Simulation summary

Task: estimate the r2SCAN result for Ag1 Cu1 Ge1 Te4 Zn1 (space group I-4, no. 82) (temperature: 300, grain: 20).
Answer: r2SCAN-BTE phonon thermal conductivity at 300 K, maximised over all directions 3.71 W/(m·K), isotopically pure average lattice thermal conductivity at 300 K (r2SCAN, BTE) 3.67 W/(m·K), four-phonon (4ph) share of scattering among the phonons responsible for heat transport at 300 K from the Peierls–Boltzmann equation in r2SCAN 19.6 %, Λ at κ_cum/κ_L = 0.5 (r2SCAN phonon BTE, 300 K) 97.4 nm, a-axis lattice thermal conductivity at 300 K (r2SCAN, phonon BTE) 3.71 W/(m·K) and lattice thermal conductivity along the b axis at 300 K (BTE, r2SCAN) 3.71 W/(m·K)

Q: What does Boltzmann equation in r²SCAN+U give for Ba1 O6 W2 (space group C2/m, no. 12)?
A: The off-diagonal share of the phonon thermal conductivity at 300 K in an r2SCAN+U BTE calculation is 6.11 % and the average frequency-normalised phonon broadening at 300 K from r2SCAN+U Boltzmann transport calculations is 2.30 %.

Q: What does r2SCAN give for Be1 Cd1 S2 (space group Pna21, no. 33) (temperature: 300, carriers: holes, doping: 19)?
A: The effective PO phonon energy ħω_PO is 39 meV and the P-wave modulus M as provided to AMSET is 122 GPa.

Q: What does r²SCAN+rVV10 give for the (103) surface plane of Hg4 S2 Se1 Te1 (space group I-42m, no. 121)?
A: The specific surface energy is 0.32 J/m².

Task: estimate the AMSET (on r²SCAN's bands) result for CdZn4Se5 (space group I-4m2) (wavelength: 580, thickness: 500, diameter: 5, bias: 0, gap: G0W0, bands: semilocal).
Answer: electron mobility in the photodiode 458.0 cm2/V·s and mobility μ_p of holes in the photodiode material 29.8 cm2/V·s

Q: What does HSE06 give for As2 Ba1 (space group Pc, no. 7)?
A: The a-axis lattice thermal conductivity at 300 K (BTE, HSE06) is 0.36 W/(m·K), the lattice thermal conductivity along the b axis at 300 K from the Boltzmann transport equation with HSE06 is 0.31 W/(m·K), the c-axis lattice thermal conductivity at 300 K from the Boltzmann transport equation with HSE06 is 0.40 W/(m·K), the Λ_50 at 300 K (phonon BTE, HSE06) is 2.6 nm, the mean lattice contribution to the thermal conductivity at 300 K with all elements monoisotopic (Boltzmann equation, HSE06) is 0.36 W/(m·K) and the relative weight of the four-phonon channel in the scattering of phonons that carry heat, from HSE06-based Boltzmann transport at 300 K is 20.0 %.

Task: estimate the r2SCAN result for YPd2Al3 (space group P6/mmm).
Answer: E_f -0.90 eV per atom

Task: estimate the HSE06 result for pyrite-type zinc diselenide.
Answer: magnetization M 0.00 μB/atom

Task: estimate the r2SCAN result for chalcopyrite AgGaSe2 (space group I-42d).
Answer: a-axis lattice thermal conductivity at 300 K (r2SCAN, phonon BTE) 0.83 W/(m·K), lattice thermal conductivity along the b axis at 300 K (BTE, r2SCAN) 0.83 W/(m·K), c-axis κ_lat at 300 K from first-principles Boltzmann transport (r²SCAN) 0.75 W/(m·K), Λ at κ_cum/κ_L = 0.5 (r2SCAN phonon BTE, 300 K) 8.2 nm, isotopically pure average lattice thermal conductivity at 300 K (r2SCAN, BTE) 0.81 W/(m·K) and four-phonon (4ph) share of scattering among the phonons responsible for heat transport at 300 K from the Peierls–Boltzmann equation in r2SCAN 35.0 %
As measured, it has a thermal conductivity of 1.1 W/(m K) (single crystal, in the basal plane) and a thermal conductivity of 1 W/(m K) (single crystal, along c).

Q: What does r2SCAN give for Hf2AlN MAX phase?
A: The mean atomic volume is 15.6 A^3/atom.

Task: estimate the MPB, on r²SCAN with the gap of HSE06 result for Mg3 O6 W1 (space group R-3, no. 148).
Answer: minimum pitch between two waveguides at 450 nm 783 nm

Q: What does r2SCAN give for the (100) surface plane of β-germanium telluride?
A: The specific surface energy is 0.20 J/m².

Task: estimate the perturbation theory (r²SCAN) result for pyrochlore yttrium pyrogermanate.
Answer: ε_inf specified in the AMSET settings 4.1

Task: estimate the r²SCAN0 result for yttrium fluoride (space group P-3c1, no. 165).
Answer: electronic dielectric constant 2.48, lowest optical phonon frequency at Γ 28 1/cm and highest zone-centre phonon wavenumber with the longitudinal-optical (LO) correction 517 1/cm
In the lab, YF3 (Pnma) shows an electronic permittivity of 2.289 (along a, 295 K, polarized infrared reflectance).

Task: estimate the r2SCAN result for Nb1 O5 V1 (space group P4/nmm, no. 129).
Answer: bulk modulus B 94 GPa

Q: What does r2SCAN give for the (10-1) surface of La3Cu2In3 (space group C2/m)?
A: The specific surface energy is 0.89 J/m².